DFT results

HfSnO4 in P-4m2
functional: DFT (LDA)
atomic volume: 11.0 Å^3/atom

Zr2NbN3 in Immm
functional: MACE-MPA-0 (machine-learned potential)
atomic volume: 11.8 Å^3/atom

FeNiB2 in Pmc21, -2.25% uniaxial strain along [100]
functional: SevenNet-l3i5 (machine-learned potential)
atomic volume: 8.1 Å^3/atom

CSi9 in I-4m2
functional: DFT (LDA)
atomic volume: 17.4 Å^3/atom

palladium (Pd), -0.5% uniaxial strain parallel to [111]
functional: PET-OMAD-S (machine-learned potential)
atomic volume: 14.5 Å^3/atom
measured: unstrained Pd (Fm-3m): volume 14.75 Å³/atom (diffraction)

In4AlGa3N7P in Pm, ε_biax = +4.5% in the (001) plane
functional: GFN1-xTB (tight binding)
atomic volume: 16.6 Å^3/atom

ordered SnS0.5Se0.5 in Amm2, at 0.5 GPa
functional: rVV10
atomic volume: 26.5 Å^3/atom

α-magnesium antimonide, ε_biax = -2.25% in the (0001) plane
functional: MACE-MPA-0+D3(BJ) (machine-learned potential)
atomic volume: 24.8 Å^3/atom
measured: unstrained Mg3Sb2 (P-3m1): volume 26.18 Å³/atom (diffraction)

WReO6 in P4/mmm, +2% uniaxial strain parallel to [001]
functional: PET-OMAD-S (machine-learned potential)
atomic volume: 13.7 Å^3/atom

divanadium pentasulfide (V2S5) in Pmmn
functional: PET-OMat-S (machine-learned potential)
atomic volume: 27.3 Å^3/atom

wurtzite silicon carbide, starting from the wurtzite structure
functional: Vashishta (force field)
atomic volume: 10.2 Å^3/atom
measured: volume 10.34 Å³/atom (diffraction)

D022 vanadium trialuminide
functional: rSCAN
atomic volume: 14.4 Å^3/atom